Simulation summary

Calculations on Ga2Lu (space group P6/mmm) with DFT-PBEsol yield a computed energy gap of 0.00 eV.
With DFT-HSE06, we obtain for AlW5Ta6 (space group Immm) a computed energy gap of 0.00 eV.
Calculations on 1T-HfS2 (space group P-3m1) with GW (G0W0@PBE) yield a computed energy gap of 2.04 eV. When it is measured, the band gap is 1.99 eV (1T, CdI2-type, 300 K, optical absorption).
With N12-SX, we obtain for TiZr2S4Se2 (space group P3m1) (+1% uniaxial strain along [11-20]) a computed energy gap of 0.75 eV.
Calculations on V2CdSe4 (space group C2/m) (on the lattice of MgV2Se4) with DFT-r2SCAN yield a computed energy gap of 0.00 eV.
With PBEsol+DMFT, we obtain for Nb3Ir3Ge2Si (space group P-62m) a computed energy gap of 0.00 eV.
Calculations on Xe (space group P63/mmc) with PBEsol+D3 yield a computed energy gap of 6.06 eV. In experiments on Xe (solid), the band gap is 9.3 eV (direct).
With DFT (LDA), we obtain for ordered Ni3Al0.5Ga0.5Si2 (space group P6/mmm) a computed energy gap of 0.00 eV.